Simulation summary

FeRh2In (Fm-3m), (110) surface, 6.5 Å film; vdW-DF-cx; net magnetic moment μ 1.08 μ_B/atom
Sr2PtZn (P21/m); r²SCAN+SOC (remark: doubtful: it includes the strain energy of another functional's geometry); ΔH_f -0.62 eV atom⁻¹
SnSb2Te4 (R-3m, no. 166), Li dopant on a Sn site, 1 in 4; rMS-RPBEl (remark: doubtful: it includes the strain energy of another functional's geometry); substitution energy E_sub -0.93 eV
FeCoSn4 (I422, no. 97); PBEsol; ΔH_f -0.08 eV atom⁻¹
(100) perovskite SrIrO3 surface, 8.4 Å film; r2SCAN (remark: doubtful: the cells may differ in a second way, such as a distortion that only some of them made, so their differences needn't come from the stated change); electron work function 4.62 eV; vs experiment: SrIrO3 (orthorhombic perovskite, Pnma): work function 5.3 eV (film, XPS secondary electron cut-off)
AgAlS2 (R-3m), (11-20) surface, 12.3 Å film; HSEsol; computed bandgap 2.61 eV; vs experiment: bulk AgAlS2 (I-42d): band gap 3.13 eV (single crystal, room-temperature gap)
ZrTiN2 (P-3m1, no. 164); PBEsol+DMFT; largest screened d-shell local moment in the paramagnetic phase 0.075 μB; largest equal-time local magnetic moment of any d shell 1.409 μB
La2SiO5 (P21/c); r²SCAN0; computed largest energy gap near the Fermi level 7.218 eV; computed HOMO-LUMO energy gap ΔE_HL 7.218 eV; vs experiment: optical gap 4.94 eV (undoped, indirect Tauc plot, diffuse reflectance)
(10-10) Sc2ZnAl3 surface (P6_3/mmc, no. 194), 4.6 Å film; HISS (remark: doubtful); D(E) averaged from about 0.2 eV below to about 0.2 eV above E_F 0.727 states/eV per atom
Li2BaNb2O7 (I4/mmm), neutral Li-on-Nb antisite, 24-atom cell; WC (remark: doubtful); net spin magnetic moment per cell 4 μB; largest atomic spin magnetic moment 1.004 μB
ScZrIrAg (F-43m, no. 216), neutral vacant Ir site, 32-atom cell; mBEEF (remark: doubtful: the cell isn't fully relaxed); D(E) averaged from about 0.4 eV below to about 0.4 eV above E_F 0.724 states/eV per atom
TaCo2Ni, (100)-oriented slab, about 9 Å thick; HISS; D(E) averaged from about 0.2 eV below to about 0.2 eV above E_F 0.298 states/eV per atom; spin polarization ratio near the Fermi energy 7.15 %; largest atomic spin magnetic moment 1.911 μB
LaCuO3 (R-3c, no. 167); PBEsol; D(E) averaged from about 0.4 eV below to about 0.4 eV above E_F 0.267 states/eV per atom
(110) Ga-III surface, 9.9 Å film; PBEsol; E_surf 0.70 J m-2; vs experiment: Ga (Cmce): mean surface energy 0.767 J/m² (283 to 293 K)
MgLa3AlS7 (P63), P substituting for S (site 3 of 3), 1 in 14; r2SCAN; net spin magnetic moment per cell 1 μB; largest atomic spin magnetic moment 0.419 μB
zinc-blende AlAs (F-43m), Fe substituting for Al, 1 in 27; PBEsol; substitution energy E_sub 2.37 eV
(101) Au5Ag4Ge surface (P4/mmm, no. 123), 11.4 Å film; PBEsol+D3(BJ); electron work function 4.73 eV
(110) Hf2InB2 surface (Cmmm, no. 65), 12.1 Å film; HSE06 (remark: doubtful: it includes the strain energy of another functional's geometry); E_surf 2.27 J m-2
BaLaSb (I4/mmm, no. 139), neutral N in an interstitial position, 30-atom cell; r²SCAN-L; D(E) averaged from about 0.4 eV below to about 0.4 eV above E_F 1.047 states/eV per atom
GdYNb2O8 (I-4m2, no. 119); PBEsol (remark: doubtful); average electron effective mass 5.96 m_0
PdAu4Al (Amm2, no. 38), Cd dopant on a Pd site, 1 in 6; r2SCAN; a 4.139 Å; lattice parameter b 4.001 Å; c-axis lattice parameter 12.08 Å; avg. dopant–NN distance (12 neighbors) 2.903 Å; relative change in mean atomic volume 1.057 %
PdNiAu6 (I4/mmm), (100) surface, 8.1 Å film; r2SCAN (remark: doubtful); D(E) averaged from about 0.2 eV below to about 0.2 eV above E_F 0.630 states/eV per atom
Mg2TeCl2 (R-3m, no. 166), Sb dopant on a Te site, 1 in 7; HSE06+D3(BJ) (remark: doubtful: it includes the strain energy of another functional's geometry); substitution energy E_sub 2.02 eV
(010) Hf2NiSi2 surface (C2/m, no. 12), 7.7 Å film; PBEsol; D(E) averaged from about 0.2 eV below to about 0.2 eV above E_F 0.714 states/eV per atom
(010) Li2Ba2ZrS5 surface (C2/m, no. 12), 6.0 Å film; HISS+SOC; computed bandgap 1.69 eV
ZrS3 (P2_1/m, no. 11), Y dopant on a Zr site, 1 in 8; rVV10 (remark: doubtful: the moment doesn't fit the electron count, so bands are partly filled on this k-mesh); net spin magnetic moment per cell 0.823 μB; largest atomic spin magnetic moment 0.066 μB
GeBi4Te7 (P-3m1, no. 164), Rh dopant on a Bi site (site 2 of 2), 1 in 16; HSE06 (remark: doubtful: it includes the strain energy of another functional's geometry); substitution energy E_sub -0.04 eV
Mo12Rh3Pb (Fm-3, no. 202); PBEsol; D(E) averaged from about 0.4 eV below to about 0.4 eV above E_F 0.935 states/eV per atom; Mo3Rh–Mo3Pb mixing energy (Pm-3n endmembers as reference) -0.038 meV per atom
Nb6VAl (Pm-3, no. 200); r²SCAN+rVV10; D(E) averaged from about 0.4 eV below to about 0.4 eV above E_F 1.004 states/eV per atom
Nb2W2Mo3 (C2/m); PBEsol; ΔH_f -0.08 eV atom⁻¹
(11-20) Hf3NbC2Si2 surface (P3m1, no. 156), 4.8 Å film; HSE06 (remark: doubtful: it includes the strain energy of another functional's geometry); E_surf 2.39 J m-2
(100) PdTl2Br2Cl4 surface (I4/mmm, no. 139), 13.9 Å film; vdW-DF-C09; E_vac − E_CBM 6.29 eV